| Crystal | Symmetry | System | Functional | Remark | top zone-centre optical mode [1/cm] | observed |
|---|---|---|---|---|---|---|
| ordered SnS₀.₅Se₀.₅ | R3̄m, no. 166 | -3% biaxial strain in the (10-10) plane | DFT-LDA | without LO-TO splitting | 195 | - |
| Bi₂ScAlO₆ | P4/mmm, no. 123 | - | MACE-MPA-0 (machine-learned potential) | without LO-TO splitting | 700 | - |
| Ca₂TiTaO₆ | P4/mmm, no. 123 | - | MACE-MPA-0 (machine-learned potential) | without LO-TO splitting | 625 | - |
| Be2GaN2Cl | P-6m2 | - | PET-OMAD-S+D3(BJ) (machine-learned potential) | without LO-TO splitting | 737 | - |
| LaB₆ (lanthanum hexaboride) | Pm3̄m, no. 221 | on the lattice of EuB6 | PET-OMat-S (machine-learned potential) | without LO-TO splitting | 1258 | unstrained LaB6 (Pm-3m): highest zone-centre phonon = 1258 cm⁻¹ (A1g, highest Raman-active mode, Raman scattering) |
| ordered Ge₀.₅Si₀.₅O₂ | Cmmm, no. 65 | - | rigid-ion Morse (force field) | without LO-TO splitting | 1003 | - |
| HfPbCSn | P3m1, no. 156 | - | MACE-MPA-0 (machine-learned potential) | without LO-TO splitting | 570 | - |
| ordered In₀.₅Al₀.₅N | Pmn2₁, no. 31 | at 4.5 GPa | MACE-MPA-0 (machine-learned potential) | without LO-TO splitting | 734 | - |
| Hf₃S₅Te | - | sheet | DFT (PBE) | without LO-TO splitting | 308 | - |
| tetragonal BaTiO3 | P4mm | +3% biaxial strain in the (110) plane, other dimensions held | DFT (PBE) | without LO-TO splitting | 620 | unstrained BaTiO3 (tetragonal perovskite, P4mm): highest zone-centre phonon = 520 cm⁻¹ (powder, 300 K, Raman spectroscopy) |
| SnSi6C | Cm | - | PET-OMat-S (machine-learned potential) | without LO-TO splitting | 721 | - |
| ordered Ge₁.₅Si₁.₅P₄ | P6̄, no. 174 | - | PET-OMat-S (machine-learned potential) | without LO-TO splitting | 481 | - |
| GeSi₂O₆ | C2, no. 5 | - | DFT (PBE) | without LO-TO splitting | 1084 | - |
| Ga₂AlBAs₄ | P3m1, no. 156 | -3% uniaxial strain along [1-100] | DFT (PBEsol) | without LO-TO splitting | 602 | - |
| rock-salt lead monotelluride | - | +1% biaxial strain in the (001) plane, other dimensions held | DFT (PBEsol) | without LO-TO splitting | 45 | unstrained PbTe (rocksalt, Fm-3m): highest zone-centre phonon = 25.81 cm⁻¹ (single crystal, 100 K, inelastic neutron scattering) |
| NaSb | Fd3̄m, no. 227 | - | DFT (PBE) | without LO-TO splitting | 141 | - |